formula, space group, system, method, remark, result, experiment
ScBN2, "Aem2, No. 39", -, vdW-DF-C09, -, average DOS within approximately ±0.2 eV of the Fermi level 0.047 states/eV per atom, -
Pt, Fm-3m, -, GFN1-xTB (tight binding), -, elastic tensor component C11 196.5 GPa; elastic tensor component C12 191.9 GPa; elastic tensor component C44 -23.32 GPa, "C11 346.7 GPa (cubic, single crystal), C12 250.7 GPa (single crystal, 300 K), C44 73.4 GPa (single crystal, 300 K, inelastic X-ray scattering)"
WNiAl10, "P312, No. 149", -, RPBE, -, average DOS within approximately ±0.4 eV of the Fermi level 0.480 states/eV per atom, -
Na4CdTl3, "P-4m2, No. 115", -, PET-OMAD-S (machine-learned potential), -, average volume per atom 25.1 Å³/atom, -
CrZn2Te3, "Imm2, No. 44", -, GGA-PBE, -, average volume per atom 29.9 Å³/atom, -
FePtPdNi, "P2/m, No. 10", "+4.5% uniaxial strain along [100], other dimensions held", GGA-PBEsol, -, average nearest-neighbour interatomic distance 2.639 Å; minimum first-shell distance around Ni 2.639 Å; longest Ni bond length in the first coordination shell 2.724 Å, -
ordered Ga1.5Al0.5NAs, "Cm, No. 8", -, GGA-PBE, -, average volume per atom 17.5 Å³/atom, -
Sr2SbVO6, Pm, -1% uniaxial strain along [100], GGA-PBE, -, cell length a 3.844 Å; b-axis length 6.177 Å; lattice constant c 7.109 Å; density 4.530 g/cm³; average nearest-neighbour interatomic distance 1.996 Å; minimum first-shell distance around Sr 2.528 Å, -
Pb3MnV2O9, "Cmcm, No. 63", -, PBE+U, -, average volume per atom 13.8 Å³/atom, -
TaSi, "P63/mmc, No. 194", at 3 GPa, LDA, -, average DOS within approximately ±0.2 eV of the Fermi level 0.802 states/eV per atom, -
ordered In0.5Ga0.5Se0.75Te0.25, "P3m1, No. 156", +3.6% shear strain between [11-20] and [0001], HSE, -, computed minimum vertical band gap 0.593 eV, -
PdNiGeSi, "Pm, No. 6", at 9 GPa, r²SCAN, -, average volume per atom 13.4 Å³/atom, -
B2NP, "P-6m2, No. 187", -, PBE+D3(BJ), -, shear modulus (VRH average) 44.63 GPa; isotropic Young's modulus in the Voigt–Reuss–Hill (VRH) scheme 115.0 GPa; elastic tensor component C11 445.4 GPa; elastic tensor component C12 231.7 GPa; elastic tensor component C13 -2.07 GPa; elastic tensor component C33 30.99 GPa, -
PbSi5C3Ge3, "P3m1, No. 156", at 16 GPa, rev-vdW-DF2, doubtful, average DOS within approximately ±0.4 eV of the Fermi level 0.257 states/eV per atom, -
PdAs2O6 (palladium(II) metaarsenate), "P-31m, No. 162", -, PET-OMat-S (machine-learned potential), -, "elastic tensor component C44 41.49 GPa; Hill-averaged Poisson ratio 0.299; speed of sound (longitudinal, polycrystalline) 6.082 km/s; speed of sound (shear waves, polycrystal) 3.255 km/s; θD from elastic constants 485.2 K", -
HfCr12Al3, "P4/mmm, No. 123", -, GGA-PBE, -, max. atomic spin moment ms 2.240 Bohr magnetons, -
PdAu6CuIn2, "P3m1, No. 156", -, MACE-MPA-0 (machine-learned potential), -, average volume per atom 20.4 Å³/atom, -
CdMnS2, "R3m, No. 160", -, PET-OMat-S (machine-learned potential), not the ground state, average volume per atom 24.1 Å³/atom, -
LiScSTe, "Pmm2, No. 25", -3% biaxial strain in the (001) plane, revTPSS, -, strain energy 17.25 meV per atom; average in-plane stress (tensile positive) -4.013 GPa, -
ordered Ge0.25Si0.75, "Cmcm, No. 63", +3% uniaxial strain along [001], GGA-PBEsol, -, average volume per atom 21.1 Å³/atom, -
Ba2FeTeO6, "Fm-3m, No. 225", -, GGA-PBEsol, -, shear modulus (VRH average) 74.41 GPa; isotropic Young's modulus in the Voigt–Reuss–Hill (VRH) scheme 190.3 GPa; elastic tensor component C11 216.3 GPa; elastic tensor component C12 107.1 GPa; elastic tensor component C44 91.53 GPa; max. atomic spin moment ms 3.670 Bohr magnetons, -
FePt3Ni2, "Pmmm, No. 47", +1% biaxial strain in the (001) plane, PET-OMat-S (machine-learned potential), -, strain energy 3.016 meV per atom; average in-plane stress (tensile positive) 3.537 GPa, -
ordered Ba0.5Sr0.5TiO3, "Cm, No. 8", +1% uniaxial strain along [100], PET-MAD-S 1.6 (machine-learned potential), -, average volume per atom 12.5 Å³/atom, -
Ca2MnNbO6, "P4/mmm, No. 123", -, GGA-PBE, -, average volume per atom 12.2 Å³/atom, -
YAl4N5, I4/m, -, PET-OMAD-S (machine-learned potential), -, average volume per atom 9.7 Å³/atom, -
RbGaF4, "I-4m2, No. 119", -, GGA-PBEsol, -, heat of formation -2.71 eV per atom, -
Ag2ZnPbS4, "I-42m, No. 121", -, SevenNet-0 (machine-learned potential), -, bulk modulus B 57 GPa, -
ordered MgScAl0.5Ga0.5O4, "Pm, No. 6", -, GGA-PBE, -, electron effective mass m* 0.45 m0, -
ordered Cd0.5Zn0.5Se, "P3m1, No. 156", -, B3PW91, -, computed minimum vertical band gap 1.944 eV, "Cd0.5Zn0.5Se (alloy, F-43m): band gap 2.1 eV (experimental value quoted from Adachi's 2009 compilation)"
Ta2NbC3, "P-6m2, No. 187", -2% uniaxial strain along [0001], r²SCAN, -, density 10.46 g/cm³; average transverse strain 0.449 %, -
Al4Ta3C6, "R-3m, No. 166", -, PET-OMAD-S (machine-learned potential), -, lowest zone-centre optic mode frequency (negative when imaginary) 79.69 cm⁻¹, -
CsMnI3 (cesium manganese triiodide), "P63/mmc, No. 194", -, GGA-PBE, -, average volume per atom 42.3 Å³/atom, volume 40.42 Å³/atom (diffraction)